Simulation summary

crystal; space group; case; observed; method; cell volume per atom [Å³ per atom]
Pt₃NiAl₄; R3; +0.5% (0001) biaxial strain; -; EAM (force field); 14.9
InN; F-43m; -; InN (P63mc): volume 15.39 Å³/atom (diffraction); PBE; 16.0
Fe₂CoPt; Pmmm; -; -; PBEsol; 12.2
thortveitite-type Cu₂P₂O₇; -; -; volume 10.91 Å³/atom (diffraction); CHGNet 0.3.0 (machine-learned potential); 11.5
PtNi₃Si₄; Pm; -1.2% (010) biaxial strain; -; MACE-MPA-0 (machine-learned potential); 12.9
Li₈GeO₆; P6₃cm; uniaxial strain ∥ [1-100]: +4.5%; unstrained Li8GeO6 (P63cm): volume 9.37 Å³/atom (diffraction); LDA; 9.0
A15 Ta₃Si; Pm-3n; -; -; LDA; 15.9
K₆IrCrF₁₂; R-3m; at 2 GPa; -; PBE; 17.1
CoNi₃Si₄; R3; -1% (0001) biaxial strain; -; MACE-MPA-0 (machine-learned potential); 10.9
LaIr₃Si₂; P6/mmm; at 5 GPa; -; PBEsol; 16.2
Ge₃Si₃N₈; C2; -1% (100) biaxial strain; -; MACE-MPA-0+D3(BJ) (machine-learned potential); 10.4
PbZnSe₂; Cm; -; -; r²SCAN+rVV10; 27.7